First-principles data

tetragonal Cs3CoBr5 (I4/mcm) (+2% biaxial strain in the (001) plane) was studied in HSE06 hybrid DFT, where its maximum atom-resolved spin moment equals 2.621 μB. Within DFT (PBE), Li2CoCl4 (Cmmm) (+1% uniaxial strain along [010]) is found to have a maximum atom-resolved spin moment of 2.447 μB. As measured, unstrained Li2CoCl4 (Cmmm) has an ordered moment of 2.1 μB (for Co, 1.5 K, zero-field neutron powder diffraction). Within DFT-LDA, rhombohedral MnFe2Al (R-3m) (+2% biaxial strain in the (11-20) plane, other dimensions held) is found to have a maximum atom-resolved spin moment of 2.049 μB, an E(ε) − E(0) of 14.95 meV per atom and a ⟨σ∥⟩ (tension positive) of 10.78 GPa. MgCoO2 (Pmc21) (-0.75% biaxial strain in the (001) plane) was studied in DFT (PBEsol), where its maximum atom-resolved spin moment equals 2.276 μB, its E(ε) − E(0) equals 0.787 meV per atom and its ⟨σ∥⟩ (tension positive) equals -1.325 GPa. monoclinic Rb3LiMnO4 (C2/c) was studied in r2SCAN meta-GGA, where its maximum atom-resolved spin moment equals 3.360 μB. Within DFT (PBE), monoclinic VCoP2S6 (C2) is found to have a maximum atom-resolved spin moment of 2.182 μB. Within PBE+U, trigonal Mg4MnO5 (P3m1) is found to have a maximum atom-resolved spin moment of 4.570 μB. monoclinic CaV2SiO6 (C2) was studied in r2SCAN meta-GGA, where its maximum atom-resolved spin moment equals 1.990 μB.